Calculated properties

[optB88-vdW] orthorhombic AlMoPt [Cmmm]: computed energy band gap = 0.00 eV
[SCAN] trigonal BaPd2Sb2Zr [P-3m1], -3% biaxial strain in the (0001) plane: density of states within about 0.2 eV of the Fermi energy = 0.468 states/eV per atom
[MACE-MPA-0 (machine-learned potential)] tetragonal lanthanum phosphate [I41/a]: E_form = -3.17 eV per atom; vs expt.: LaPO4 (P21/c): formation enthalpy -1994 kJ/mol (powder, 298 K, oxide melt solution calorimetry)
[GGA-PBEsol] orthorhombic AsNb5 [Cmmm]: volume = 16.9 A^3/atom
[PET-OMAD-S (machine-learned potential)] tetragonal GeO8Zr3 [I-42m], +1.6% uniaxial strain along [001]: volume = 11.0 A^3/atom; vs expt.: unstrained GeO8Zr3 (I-42m): volume 10.91 Å³/atom (diffraction)
[HSE] scheelite LuNbO4 [I41/a], +0.8% biaxial strain in the (001) plane: cell length a = 5.187 angstrom, lattice parameter c = 10.81 angstrom, density = 7.577 g/cc, average distance from each atom to its closest neighbor = 1.942 angstrom, minimum first-shell distance around Nb = 1.865 angstrom, maximum first-shell Nb–neighbour separation r_max = 1.865 angstrom
[r²SCAN] In4SnS4 [Pa-3]: volume = 27.4 A^3/atom
[PET-OMat-S (machine-learned potential)] Y5Ti3N8 [R-3m], +0.8% uniaxial strain along [1-100]: E_strained − E_unstrained = 0.712 meV per atom, σ (uniaxial, tension positive) = 2.310 GPa
[HSE06+D3] cubic silicon tetrachloride [I-43m], at 1 GPa: computed energy band gap = 7.20 eV
[PET-OMat-S (machine-learned potential)] Nb5MnPt4 [P4/mmm]: GH = 50.23 GPa, Young's modulus (Voigt–Reuss–Hill average) = 139.7 GPa, elastic stiffness c11 = 369.7 GPa, elastic stiffness c12 = 100.2 GPa, elastic stiffness c13 = 161.2 GPa, elastic stiffness c33 = 335.4 GPa
[LDA] trigonal BiHKTl [P3m1]: elastic stiffness c33 = 18.13 GPa, elastic stiffness c44 = 13.13 GPa, Poisson's ratio (Hill) = 0.256, vL (polycrystal) = 2.371 km/s, isotropic aggregate VS = 1.358 km/s, Debye temperature from elastic wave velocities = 149.4 K
[SevenNet-l3i5 (machine-learned potential)] Au3Ag4 [Immm]: GH = 19.88 GPa, Young's modulus (Voigt–Reuss–Hill average) = 56.28 GPa, Poisson's ratio (Hill) = 0.415, vL (polycrystal) = 3.199 km/s, isotropic aggregate VS = 1.217 km/s, Debye temperature from elastic wave velocities = 156.7 K
[r²SCAN] Al4SiC4 [P63mc], at 1.5 GPa: mh* (harmonic average over directions) = 1.077 m_0
[rVV10] C14H12F4Br2N2 [P21/c]: E_form = -0.33 eV per atom
[HSE] orthorhombic AsGa5Se4 [Immm]: computed energy band gap = 0.00 eV
[r²SCAN] tetragonal AlMnNi5 [P4/mmm] (remark: not the ground state): density of states within about 0.4 eV of the Fermi energy = 0.944 states/eV per atom, spin polarization P close to the Fermi level = -22.42 %, largest local magnetic moment (spin contribution) = 3.613 Bohr magnetons